Computed values

formula  symmetry  system  functional  result  measured
PbFCl-type CaFI  -  -  GW (G₀W₀@PBE)  calculated E_g 6.49 eV  -
Pd2HgAg  No. 12  -1% biaxial strain in the (010) plane  PBE  calculated E_g 0.00 eV  -
ordered In0.2Ga0.8P  No. 44  +4.5% uniaxial strain along [100], other dimensions held  WC  calculated E_g 0.76 eV  -
LiGaS2  No. 156  -  PBE  atomic volume 21.4 Å³/atom  LiGaS2 (Pna21): volume = 19.90 Å³/atom (diffraction)